Computed values

Task: estimate the HISS result for Ti3Si (space group Pm-3n).
Answer: density of states within about 0.2 eV of the Fermi level 1.173 states/eV per atom

Task: estimate the PET-OMat-S+D3(BJ) (machine-learned potential) result for CuAgB$_2$S$_4$ (space group I-4) (+1.2% equibiaxial strain in (100)).
Answer: volume 14.9 Å³ per atom

Task: estimate the HSE12 result for FeSi$_4$ (space group Fmmm).
Answer: density of states within about 0.4 eV of the Fermi level 0.225 states/eV per atom

Task: estimate the r2SCAN result for wurtzite-stannite MgCu$_2$SiSe$_4$ (shear strain of +2.25% between the [010] and [100] directions).
Answer: lowest optical phonon at the zone centre (negative if imaginary) 45.31 cm⁻¹, mean electronic relative permittivity 7.047 and long-wavelength refractive index (mean over directions) 2.655

Task: estimate the HSE06 result for V$_4$SiGe$_3$ (space group R3).
Answer: density of states within about 0.4 eV of the Fermi level 0.383 states/eV per atom, shear modulus (Hill average) 55.13 GPa, Young's modulus (Hill average) 150.3 GPa, highest zone-centre vibration of the computed cell 440.8 cm⁻¹, energy of mixing from VGe and VSi in the P213 structure 7.143 meV/atom and Poisson's ratio (Hill average) 0.363

Q: What does r2SCAN give for HfZrZn$_2$ (space group P4mm)?
A: The resistivity from phonons at 300 K (in the basal plane) is 35.46 μΩ cm, the resistivity from phonons at 300 K (along c) is 70.02 μΩ cm, the electron-phonon coupling constant λ is 0.597 and the electrons' mean free path at 300 K is 3.787 nm.

Q: What does SevenNet-0 (machine-learned potential) give for RbCdAsF$_6$ (space group P312)?
A: The lowest optical phonon at the zone centre (negative if imaginary) is -152.8 cm⁻¹.

Q: What does HSE06 give for Zr$_5$Nb (space group C2/m)?
A: The energy of formation is 0.13 eV per atom.

Q: What does r2SCAN+rVV10 give for tin monoxide (space group Pmn2$_1$) (-2% equibiaxial strain in (001)) (remark: without LO-TO splitting)?
A: The top optical phonon is 539 cm⁻¹.

Task: estimate the Stillinger-Weber (force field) result for Zn4SSe3 (space group P3m1) (at 1.5 GPa) (remark: without LO-TO splitting).
Answer: top optical phonon 448 cm⁻¹

Q: What does mBEEF give for Ca$_2$Sn$_4$Se$_5$S (space group Cmmm)?
A: The volume is 26.8 Å³ per atom.

Task: estimate the TM result for Ag$_2$B$_2$SSe$_3$ (space group C2).
Answer: mean electron mass 0.30 electron masses

Task: estimate the r2SCAN result for Sc2InN3 (space group Immm) (remark: without LO-TO splitting).
Answer: top optical phonon 559 cm⁻¹

Task: estimate the optB86b-vdW result for HfPS (space group P4/nmm).
Answer: bulk modulus 131 GPa

Q: What does PBEsol give for ZrTaAlC (space group P-3m1) (remark: without LO-TO splitting)?
A: The top optical phonon is 653 cm⁻¹.

Task: estimate the r2SCAN+rVV10 result for PdSnSeS$_2$ (space group C2/m).
Answer: mean electron mass 0.35 electron masses

Task: estimate the LDA result for Ti2VSn (space group P4/mmm) (on the lattice of Ti2TaSn).
Answer: density of states within about 0.2 eV of the Fermi level 0.952 states/eV per atom and mean Fermi velocity 2.595 10⁵ m/s

Task: estimate the LDA result for Zr$_2$N (space group Pnnm) (remark: doubtful: it includes the strain energy of another functional's geometry).
Answer: energy relative to the P42/mnm structure 0.01 meV/atom

Task: estimate the PBEsol result for Sc$_2$MgO$_4$ (space group R3m).
Answer: lowest optical phonon at the zone centre (negative if imaginary) 109.6 cm⁻¹, mean electronic relative permittivity 4.139, long-wavelength refractive index (mean over directions) 2.034 and birefringence (extraordinary less ordinary index) -0.064

Q: What does PBEsol give for InGa$_2$AlAs$_4$ (space group I-4)?
A: The energy of formation is -0.31 eV per atom.

Task: estimate the r2SCAN result for CdZn2Te3 (space group P31m).
Answer: mean electron mass 0.11 electron masses

Experimentally, MgSb2O6 (P42/mnm) has a volume of 10.97 Å³/atom (diffraction).
Q: What does PBEsol give for magnesium antimonate (space group P-31m)?
A: The volume is 11.8 Å³ per atom.

Task: estimate the PBEsol result for CsAcSeTe (space group R3m).
Answer: theoretical band gap 1.83 eV

Task: estimate the r2SCAN+rVV10 result for V$_5$Cr (space group P4/mmm).
Answer: density of states within about 0.2 eV of the Fermi level 1.422 states/eV per atom